First-principles data

crystal	symmetry	case	theory	V/N [Å³/atom]	measured
Hf2Ge2PI	P4mm	-	DFT (PBEsol)	19.5	-
PbGeO3	Cm	-	SevenNet-l3i5 (machine-learned potential)	16.1	PbGeO3 (R-3): volume = 17.08 Å³/atom (293 K, diffraction)
gamma''-iron mononitride	-	+1% biaxial strain in the (001) plane	r2SCAN meta-GGA	9.4	unstrained FeN (F-43m): volume = 9.99 Å³/atom (diffraction)
AgCu2Sb	P3m1, No. 156	-1.5% uniaxial strain along [11-20]	MACE-MPA-0 (machine-learned potential)	17.7	-
Ba2ZrTiSe6	P-3m1, No. 164	at 1.5 GPa	DFT (PBEsol)	25.3	-
TiPt3Si3Ge	Pm, No. 6	+2% uniaxial strain along [010]	DFT (PBE)	16.1	-
TiSi2O6	C222, No. 21	-	PET-OMat-S+D3(BJ) (machine-learned potential)	15.8	-
GaAlNAs	R3m, No. 160	-	DFT (PBE)	16.6	-
MoAg	Cmmm, No. 65	-1.6% biaxial strain in the (100) plane	DFT (PBEsol)	15.7	-
HfTaNb4N6	P3m1, No. 156	-	PET-OMat-S (machine-learned potential)	11.2	-
EuBi2O4Br	P4/mmm, No. 123	-	MACE-MPA-0 (machine-learned potential)	18.4	volume = 17.46 Å³/atom (diffraction)
YSc2As3	P4/mmm	-	r2SCAN meta-GGA	22.1	-
BiSb3SeTe5	Imm2, No. 44	-	PET-OMAD-S (machine-learned potential)	30.1	-
ThGeSe	I4/mmm, No. 139	-2.4% uniaxial strain along [100]	r2SCAN meta-GGA	24.0	-
In2TeS	Ima2	+2.4% biaxial strain in the (001) plane	DFT (PBEsol)	28.6	-
V2H	C2/m	-	DFT (PBE)	9.6	-
Cd3PBi	Cmme	-	DFT (PBEsol)	25.8	-
Sr2InSbN4	C2/m, No. 12	-	DFT (PBE)	14.9	-
perovskite RbMnF3	Pm-3m	-	PET-OMat-S+D3(BJ) (machine-learned potential)	15.7	-
Y2GaN3	Cm	-	DFT (PBE)	15.9	-
Ni3Cu3Al2	R-3m, No. 166	-	DFT (PBE)	12.0	-
shcherbinaite (vanadium pentoxide)	-	-	r2SCAN+D3(BJ)-ATM	12.5	volume = 12.80 Å³/atom (292 K, diffraction)
Fe3Co2Ni7	Amm2, No. 38	-	DFT (PBEsol)	10.6	-
W2Se3S	Cm	-	r2SCAN+rVV10	20.1	-
Hf2ZrS6	P-3m1, No. 164	-	PBE+D3(BJ)	21.7	-
Mo4GaTe8	F-43m, No. 216	+1% biaxial strain in the (001) plane	DFT (PBE)	25.8	-
Ge3Si3N8	Imm2, No. 44	-4.5% uniaxial strain along [100]	DFT (PBE)	9.1	-
MgHgZnTe3	P3m1, No. 156	-	DFT (PBEsol)	25.4	-
chalcopyrite copper indium diselenide	-	-	PET-OMAD-S (machine-learned potential)	24.1	volume = 24.24 Å³/atom (diffraction)
KLaZr2O6	I-42m, No. 121	-	DFT (PBE)	14.1	-
InGaAs2	Cm	-2.4% uniaxial strain along [100]	DFT (PBE)	26.4	-
TiMo	Cmmm, No. 65	-	DFT-LDA	15.0	-